Compound; Symmetry; Case; Theory; Remark; Result; experiment
TiVS2; P312; -; MACE-MPA-0 (machine-learned potential); -; "VRH shear modulus G 89.43 GPa; Young's modulus (Voigt–Reuss–Hill average) 224.9 GPa; highest zone-center phonon frequency of the computed cell 345.4 cm-1; energy relative to the ordered P-31m structure 3.054 meV/atom; Poisson's ratio (Voigt–Reuss–Hill average) 0.257; polycrystalline longitudinal elastic wave velocity v_l 7.538 km/s"; -
CoSbTe; Pmn2_1, no. 31; -; MACE-MPA-0 (machine-learned potential); without LO-TO splitting; top zone-centre optical mode 246 cm-1; -
Cs2Mg2KTlTe4; Cm; +3% shear strain between [100] and [010]; r2SCAN meta-GGA; -; electron effective mass 0.69 m₀; -
In2PAs; P-4m2; -; WC; -; theoretical electronic band gap 0.00 eV; -
manganese telluride (MnTe); P6_3/mmc, no. 194; -; DFT (PBEsol); not the ground state; enthalpy of formation -0.01 eV/atom; formation enthalpy = -109 kJ/mol (at 298 K, from electromotive forces at 300–450 K)
intermetallic MnMo3Ga4; P4/mmm, no. 123; -; PET-OMat-S (machine-learned potential); not the ground state; cell volume per atom 15.2 Å³ per atom; -
MnCr2GeS6; R3, no. 146; R3 configuration, 25% heteroatomic pairs; r2SCAN meta-GGA; -; "electronic DOS in a window of about ±0.4 eV centered on the Fermi energy 0.306 states/eV per atom; spin polarisation of the electronic states near the Fermi level 36.63 %; maximum site-projected spin moment 4.199 Bohr magnetons; total energy with respect to the R3 configuration with 100% unlike-atom pairs 6.456 meV/atom"; -
SnSi4Ge5; Imm2, no. 44; -; DFT (PBEsol); doubtful: the gap is so narrow that the bands may be inverted; direction-averaged hole mass m_h (harmonic mean) 0.105 m₀; -